Calculated properties

With PET-OMat-S (machine-learned potential), we obtain for Y₂RuZnC in P4/mmm (under biaxial strain of +2% in the (100) plane) a volume of 19.7 Å³ per atom.
Calculations on Sc₂BiSb in P3m1 (P3m1 ordering, 25% unlike pairs) with MACE-MPA-0 (machine-learned potential) yield a volume of 26.6 Å³ per atom.
With r²SCAN, we obtain for In₄Al₂N₃Sb₃ in P3m1 a volume of 21.1 Å³ per atom.
With PET-OMat-S (machine-learned potential), we obtain for Na2AgAuTe2 in Pmmn a volume of 27.6 Å³ per atom.
With r2SCAN+rVV10, we obtain for TiZrSnS₆ in R3 a volume of 21.9 Å³ per atom.
With PET-OMAD-S (machine-learned potential), we obtain for SrAg2SeTe in P3m1 a volume of 25.9 Å³ per atom.
Calculations on SeOCl₂ in Pca2₁ with HSE06+D3 yield a volume of 25.9 Å³ per atom.
Calculations on Cd₆S₂SeTe₃ in P3m1 (under biaxial strain of -1.6% in the (101̄0) plane) with SOGGA11 yield a volume of 33.1 Å³ per atom.
With PET-OMat-S (machine-learned potential), we obtain for PbMgSn3Se2Te3 in Amm2 (-0.5% biaxial strain in the (001) plane) a volume of 30.3 Å³ per atom.
With PET-OMAD-S+D3(BJ) (machine-learned potential), we obtain for Y₅Sc₃Sb₆As₂ in R3̄m a volume of 24.9 Å³ per atom.
Calculations on AlHf₂NbO₈ in I4̄m2 (under biaxial strain of -1.6% in the (001) plane) with GGA-PBEsol yield a volume of 11.8 Å³ per atom.
With WC, we obtain for zinc blende BeS in F4̄3m (under biaxial strain of -0.75% in the (111) plane) a volume of 14.1 Å³ per atom.
Calculations on PdSiTe in Pca21 with r²SCAN yield a volume of 20.2 Å³ per atom.
Calculations on In₄MnPd₅ in P4/mmm with GGA-PBEsol (remark: not the ground state) yield a volume of 16.5 Å³ per atom.
Calculations on SnTe₂ in P6₃mc with r2SCAN+rVV10 yield a volume of 31.9 Å³ per atom.
With PET-OMat-S (machine-learned potential), we obtain for Ni₂Pt in P3̄m1 a volume of 12.7 Å³ per atom.
Calculations on TaW₅Mo in Fmm2 with HSE yield a volume of 16.0 Å³ per atom.
With PET-OMat-S (machine-learned potential), we obtain for Rb₂CaSe₂O₈ in R3̄m (under biaxial strain of -2.25% in the (0001) plane) a volume of 16.1 Å³ per atom.
Calculations on YScAlIn3Te6 in C2 (C2 order with 40% unlike pairs) with PET-OMat-S (machine-learned potential) yield a volume of 31.8 Å³ per atom.
Calculations on Ag2MgSiS2Se2 in C2 with GGA-PBEsol yield a volume of 22.7 Å³ per atom.
With GGA-PBEsol, we obtain for Cs4TiO4 in C2/m a volume of 23.9 Å³ per atom.
With PET-OMAD-S (machine-learned potential), we obtain for Ni₃S in C2/m (external pressure of 5 GPa) a volume of 11.1 Å³ per atom.
With MACE-MPA-0 (machine-learned potential), we obtain for ordered Cd₀.₁₂₅Zn₀.₈₇₅ in Fm3̄m a volume of 16.0 Å³ per atom.
With GGA-PBEsol, we obtain for HfZrNi₈As₄ in Cmmm (under biaxial strain of -1% in the (100) plane) a volume of 12.8 Å³ per atom.
With SevenNet-l3i5 (machine-learned potential), we obtain for alpha-UH₂O₄ (under biaxial strain of +1% in the (100) plane) a volume of 11.1 Å³ per atom. Measurements on unstrained UH2O4 (Pbca) find a volume of 12.59 Å³/atom (diffraction).
Calculations on SrAu2P2 in I4/mmm with mBEEF yield a volume of 19.8 Å³ per atom.
Calculations on TlGaSSe in P3m1 with DFT-LDA yield a volume of 24.7 Å³ per atom.
With PET-OMAD-S (machine-learned potential), we obtain for BeCdPb₂As₄ in I4̄ (-1.2% [110] uniaxial strain) a volume of 25.9 Å³ per atom.
With r²SCAN, we obtain for ordered Ta₀.₅Nb₀.₅Fe₂ in P3̄m1 a volume of 13.6 Å³ per atom.
With HSE, we obtain for YTaN₂O in P4mm (external pressure of 2.5 GPa) a volume of 13.2 Å³ per atom.
With GGA-PBEsol, we obtain for RhCo₇ in Fm3̄m (under biaxial strain of +4.5% in the (001) plane) a volume of 11.2 Å³ per atom.
Calculations on Hf₄N₃ in R3̄m with GGA-PBEsol yield a volume of 13.0 Å³ per atom.